GGA-PBEsol predicts that NaScPb2O6 in R3 (-0.5% biaxial strain in the (10-10) plane) (remark: doubtful) has a mean clamped-ion dielectric constant of 6.328 and a static refractive index n(0) averaged over directions of 2.516.

r2SCAN-L predicts that Cs5AgI4 in I4/mmm has a computed E_g^dir of 1.903 eV.

HSE gives ZrCuGa2 in P4/nmm a computed band gap E_g of 0.00 eV.

r2SCAN+rVV10 gives NiW3B4 in Cm (remark: doubtful: the cell and its end members may not have kept one structure) a mixing energy relative to WB and NiB in the Cmcm structure of 70.27 meV per atom.

HSE predicts that Rb2AuF in Cmcm (remark: without LO-TO splitting) has an ω_max(Γ) of 231 cm-1.

optB86b-vdW predicts that PdPtAg2 in F222 has a mean atomic volume of 16.0 A^3/atom.

r2SCAN+D3(BJ)-ATM predicts that Cs5CuAs2 in R-3m has an electron effective mass m* of 0.43 m_e.

r²SCAN predicts that Ba2AuN in R3m has a mass density of 7.181 g/cm^3, an average nearest-neighbour interatomic distance of 2.928 Å, a unit cell dimension a of 4.045 Å, a unit-cell edge length c of 23.77 Å and an average Ba-site bond length (3 nearest neighbors) of 2.773 Å.

LDA predicts that AgNi7 in P4/mmm has an average DOS within approximately ±0.2 eV of the Fermi level of 1.624 states/eV per atom, an electron spin polarization in an energy window around E_F of -75.84 % and a maximum atom-resolved spin moment of 0.616 μB.

HSEsol predicts that Ta2Mo2GeSi in P4mm has an average DOS within approximately ±0.2 eV of the Fermi level of 0.588 states/eV per atom.

r²SCAN gives CGe2Si5 in R3m a mass density of 3.385 g/cm^3, an average nearest-neighbour interatomic distance of 2.204 Å, a unit cell dimension a of 3.715 Å, a unit-cell edge length c of 36.65 Å and an average C-site bond length (4 nearest neighbors) of 2.140 Å.

r2SCANh predicts that 15R-zinc sulphide in R3m (-0.8% (0001) biaxial strain) has a computed E_g^dir of 3.465 eV. When unstrained ZnS (zincblende, F-43m) is measured, the band gap is 3.68 eV (300 K).

GGA-PBEsol predicts that InN in F-43m has a mean atomic volume of 15.5 A^3/atom. In the lab, InN (P63mc) shows a volume of 15.39 Å³/atom (diffraction).

GGA-PBEsol predicts that HfSc3Ta4Ga4 in I4mm (uniaxially strained by -4.5% along [100]) has a mean atomic volume of 18.1 A^3/atom.

r²SCAN predicts that CsAgTe in P-6m2 has a m_h* (harmonic average over directions) of 0.272 m_e.

GGA-PBEsol predicts that SrTaIr2Al in I-4m2 has a minimum optical phonon frequency ω_min at the Γ point (imaginary modes negative) of 116.7 cm-1, a phonon-limited in-plane resistivity ρ_ab at 300 K of 41.44 μΩ cm, a phonon-limited resistivity along the c axis at 300 K of 47.78 μΩ cm, an EPC constant λ of 0.421 and an electron mean free path at 300 K of 4.153 nm.

LDA predicts that SnGe in R-3m (+2% biaxial strain in the (0001) plane, other dimensions held) has an average DOS within approximately ±0.2 eV of the Fermi level of 0.195 states/eV per atom and an avg. Fermi velocity v_F of 5.118 10⁵ m/s.

r²SCAN gives Mg2Hg2S2SeTe in Cm a mass density of 5.430 g/cm^3, an average nearest-neighbour interatomic distance of 2.544 Å, a unit cell dimension a of 15.76 Å, a b lattice parameter of 4.309 Å, a unit-cell edge length c of 7.303 Å and a ∠(a, c) of the conventional cell of 117.3 degrees.

r²SCAN gives PdZnIn4 in P4/mmm a phonon-limited in-plane resistivity ρ_ab at 300 K of 8.165 μΩ cm, a phonon-limited resistivity along the c axis at 300 K of 8.707 μΩ cm, an EPC constant λ of 0.394 and an electron mean free path at 300 K of 14.24 nm.

PET-OMat-S (machine-learned potential) gives Ag9Cu in P4/mmm a mean atomic volume of 17.2 A^3/atom.

LDA gives LaNi3Cu2 in P6/mmm an average DOS within approximately ±0.4 eV of the Fermi level of 0.662 states/eV per atom.

PET-MAD-S 1.6 (machine-learned potential) gives Hf2TiAg in P4/mmm a mean atomic volume of 19.7 A^3/atom.

GGA-PBEsol predicts that NdNi4In in F-43m has a mass density of 9.595 g/cm^3, an average nearest-neighbour interatomic distance of 2.599 Å, a unit cell dimension a of 6.992 Å and an average In-site bond length (16 nearest neighbors) of 2.929 Å. In experiments on it, a = 7.118 Å (MgCu4Sn type).

r²SCAN gives GaAl2B2As5 in Imm2 a mean atomic volume of 18.9 A^3/atom.